HSE06@PBE gives GeO6Si2 (C2) (-2.4% biaxial strain in the (001) plane) a computed bandgap of 6.77 eV.
PBEsol+SOC predicts that C7Ta6W (C2/m) (remark: doubtful: it includes the strain energy of another functional's geometry) has a formation energy of -0.51 eV atom⁻¹.
RPBE predicts that Cd3Ga2Pt3 (Pmm2) (at 16 GPa) has an electronic density of states near the Fermi level (within about 0.2 eV) of 0.323 states/eV per atom.
GGA-PBE gives a freestanding sheet of SSnTe an electronic density of states near the Fermi level (within about 0.2 eV) of 0.662 states/eV per atom.
PET-OMat-S (machine-learned potential) gives Ge5N8Sn (I-4) (remark: without LO-TO splitting) a highest Γ-point phonon frequency of 808 1/cm.
GGA-PBE gives cubic perovskite CaO3Sn (Pm-3m) (remark: doubtful) an orientationally averaged effective hole mass (harmonic average) of 1.040 m_e.
GGA-PBE gives zincblende AlN (on the lattice of GaN) a mean high-frequency relative permittivity of 4.773. Experimentally, unstrained AlN (zinc blende, F-43m) has an electronic permittivity of 4.2.
PBE+D3(BJ) predicts that BiHgO2 (P21/m) has an electronic density of states near the Fermi level (within about 0.2 eV) of 0.096 states/eV per atom and a relative total energy (P63/mmc phase taken as zero) of -149.5 meV atom⁻¹.
GFN1-xTB (tight binding) gives Ge4SiSn3 (P3m1) (-3.6% biaxial strain in the (11-20) plane) an E_strain of 19.34 meV atom⁻¹ and a mean biaxial stress (tension positive) of -3.074 GPa.
rev-vdW-DF2 predicts that Ge4S2SeTe (Pmm2) has a mass per unit volume of 5.067 g/cm³, an average nearest-neighbor distance of 2.504 angstrom, a lattice constant a of 4.011 angstrom, a b of 4.044 angstrom, a length of lattice vector c of 11.34 angstrom and a d_avg (Ge site to first-shell neighbours) of 2.734 angstrom.
GGA-PBE gives CrGe2MoS2 (P2/m) (+3% biaxial strain in the (001) plane) an electronic density of states near the Fermi level (within about 0.4 eV) of 0.587 states/eV per atom and a highest spin moment of any atom of 1.763 μB.
GGA-PBEsol gives a freestanding sheet of MoTe2 an electronic density of states near the Fermi level (within about 0.2 eV) of 0.233 states/eV per atom.
RPBE predicts that cubic perovskite BaO3Zr (+3% biaxial strain in the (001) plane) has an electron band mass of 0.56 m_e.
HSE06 gives MgO3Ti (P4mm) a computed smallest valence-to-conduction band gap at the same k-point of 4.930 eV. When MgO3Ti (geikielite, R-3) is measured, the band gap is 3.7 eV.
GFN1-xTB (tight binding) predicts that MoS8W3 (P-6m2) (-1.2% biaxial strain in the (0001) plane) has an electron band mass of 0.99 m_e.
MEAM (force field) predicts that MnFe2CoNi8 (Pmm2) (+2.4% uniaxial strain along [010]) has an E_strain of 3.412 meV atom⁻¹ and a uniaxial stress (+ tensile, − compressive) of 4.073 GPa.
PBE+U predicts that F7Li3Mn (R3m) has a formation energy of -2.90 eV atom⁻¹.
PBE+D4 gives KAgI2 (P-3m1) an electron band mass of 0.25 m_e.
SevenNet-0 (machine-learned potential) gives InS (I4/mcm) (-0.75% uniaxial strain along [001]) an average volume per atom of 26.0 Å3/atom. As measured, unstrained InS (Pnnm) has a volume of 23.29 Å³/atom (diffraction).
optB88-vdW predicts that HfTe2 (P-3m1) has an electronic density of states near the Fermi level (within about 0.2 eV) of 0.240 states/eV per atom and a mean carrier speed at the Fermi energy of 4.160 10⁵ m/s.
GGA-PBEsol gives K2PdBr4 (I4/mmm) an average volume per atom of 30.6 Å3/atom. Experimentally, K2PdBr4 (P4/mmm) has a volume of 33.79 Å³/atom (diffraction).
SCAN gives CdGa2S4 (Fd-3m) a computed smallest valence-to-conduction band gap at the same k-point of 2.140 eV. Experimentally, CdGa2S4 (thiogallate, I-4) has a smallest direct gap of 3.25 eV (300 K, forbidden transition, optical).
EAM (force field) predicts that FeNi2Pt (Pmmm) (-0.8% biaxial strain in the (001) plane) has an E_strain of 1.446 meV atom⁻¹ and a mean biaxial stress (tension positive) of -2.523 GPa.
GGA-PBE predicts that AlAsGaSb (P3m1) (remark: without LO-TO splitting) has a highest Γ-point phonon frequency of 343 1/cm.
optB88-vdW predicts that HgPb4Pd (I422) (+1% uniaxial strain along [001]) has an average volume per atom of 27.2 Å3/atom.
GGA-PBEsol gives ScGaN2 (R-3m) a lowest ω_opt(Γ) (< 0 if imaginary) of 134.1 1/cm and a mean high-frequency relative permittivity of 8.984.
PBEsol+D3(BJ) predicts that rh-In2O3 (+2% biaxial strain in the (0001) plane) (remark: without LO-TO splitting) has a highest Γ-point phonon frequency of 579 1/cm. Measurements on unstrained In2O3 (R-3c) find a highest zone-centre phonon of 590.3 cm⁻¹ (powder, room-temperature Raman scattering).
GGA-PBEsol predicts that CdCoF6Li (P-31c) (spins alternating (0001) planes) has an average volume per atom of 11.9 Å3/atom.
PW91 gives BiClHg2 (R3m) (remark: doubtful) a mean carrier speed at the Fermi energy of 3.153 10⁵ m/s.
PET-OMat-S (machine-learned potential) predicts that petedunnite (CaZnSi2O6) (C2/c) has an average volume per atom of 11.6 Å3/atom. Experimentally, CaZnSi2O6 (C2/c) has a volume of 11.10 Å³/atom (298 K, diffraction).
PET-MAD-S 1.6 (machine-learned potential) predicts that Cs2Na2PBr (P4mm) has an arithmetic mean of the Voigt and Reuss shear moduli of 8.96 GPa, a Hill Young's modulus E_H of 22.42 GPa, a second-order elastic constant C11 of 33.79 GPa, a second-order elastic constant C12 of 1.29 GPa, a second-order elastic constant C13 of 9.96 GPa and a second-order elastic constant C33 of 24.91 GPa.
PBE0@PBE gives orthorhombic Ca2Si (Pnma) a computed bandgap of 1.27 eV. In the lab, it shows a band gap of 0.9 eV (298 K).